## ilmenite FeTiO3
DFT-PBEsol results
E_f: -2.27 eV per atom
measured: formation enthalpy = -1207.1 kJ/mol (298 K)

## Fe2(SeO3)3 (space group P63/m)
vdW-DF-cx results
E_f: -0.95 eV per atom
measured: Fe2(SeO3)3 (phase not stated): formation enthalpy = -1706.2 kJ/mol, or -1.2631 eV/atom (298 K)

## Bi2Ga4O9 (space group Pbam)
vdW-DF2 results
E_f: -1.76 eV per atom

## half-Heusler HfPtSn
AM05 results
E_f: -0.98 eV per atom

## rock-salt UN
revPBE results
E_f: -1.18 eV per atom
measured: formation enthalpy = -290.4 kJ/mol (298.15 K, fluorine bomb calorimetry)

## C14 Laves phase NbFe2 (space group P63/mmc), r2SCAN-optimized structure
RPA results
E_f: -0.11 eV per atom
measured: formation enthalpy = -14.7 kcal/mol (298 K)

## γ-CuBr
vdW-DF-cx results
E_f: -0.20 eV per atom
measured: formation enthalpy = -25 kcal/mol (298 K)

## full-Heusler Ni2HfSn (space group Fm-3m)
DFT-r2SCAN results
E_f: -0.47 eV per atom

## 2H-SnS2 (space group P-3m1)
optB88-vdW results
E_f: -0.44 eV per atom
measured: formation enthalpy = -40 kcal/mol (berndtite)

## BiPS4 (space group Ibca)
vdW-DF3-opt2 results
E_f: -0.34 eV per atom

## pyrite-type NiS2
optB86b-vdW results
E_f: -0.35 eV per atom
measured: formation enthalpy = -133.89 kJ/mol (298 K)

## cubic Laves phase SmRh2
r2SCAN-L results
E_f: -0.71 eV per atom
measured: formation enthalpy = -196.5 kJ/mol (direct synthesis calorimetry at 1273 K)

## Ba3NiTa2O9 (space group P-3m1)
revPBE results
E_f: -2.55 eV per atom

## C15 LaRh2 (space group Fd-3m)
vdW-DF-cx results
E_f: -0.69 eV per atom

## alpha-Cs3Sb2Cl9 (space group P321)
HSE06+D3 results
E_f: -1.64 eV per atom

## Ba5In4Te4S7 (space group Imm2)
rVV10 results
E_f: -1.36 eV per atom

## orthorhombic BaH2
revTPSS results
E_f: -0.61 eV per atom
measured: formation enthalpy = -0.591 eV/atom (distorted PbCl2 type)

## B1 HfC
vdW-DF2 results
E_f: -0.85 eV per atom
measured: formation enthalpy = -208 kJ/mol (298 K)

## BaGa4Se7 (space group Pc)
BEEF-vdW results
E_f: -0.89 eV per atom

## stannite-type Cu2CdSnSe4
r2SCANh results
E_f: -0.50 eV per atom

## monoclinic GeP (space group C2/m)
SCAN results
E_f: -0.01 eV per atom
measured: formation enthalpy = -21 kJ/mol (298.15 K)

## PbFeO(BO3) (space group Pnma)
HSEsol results
E_f: -1.91 eV per atom

## YNiAl (space group P-62m)
PET-OMATPES (a learned potential that was trained on r2SCAN), at its own relaxed structure and not DFT's results
E_f: -0.59 eV per atom

## Hf5Sn3 (space group P63/mcm)
DFT-r2SCAN results
E_f: -0.43 eV per atom

## tetradymite-type Sb2Te2Se (space group R-3m)
SCAN results
E_f: -0.16 eV per atom

## Na2O2 (space group P-62m)
DFT-r2SCAN results
E_f: -1.20 eV per atom
measured: formation enthalpy = -513.2 kJ/mol (hexagonal, 298 K)

## KAg11V4O16 (space group Pbca)
r2SCAN+D4 results
E_f: -1.38 eV per atom

## Ca2MgSi2O7 (space group P-421m)
r2SCAN+D3 results
E_f: -3.26 eV per atom
measured: formation enthalpy = -926.2 kcal/mol (akermanite, 298 K)

## Li2In2GeS6 (space group Cc)
HSE06+D3 results
E_f: -0.91 eV per atom

## α-InCl (space group P213)
r2SCAN+D3 results
E_f: -1.00 eV per atom
measured: formation enthalpy = -186.2 kJ/mol (298.15 K)

## LuCo3B2 (space group P6/mmm)
DFT-PBE results
E_f: -0.52 eV per atom

## Bi12SiO20 (space group I23)
BLYP results
E_f: -1.35 eV per atom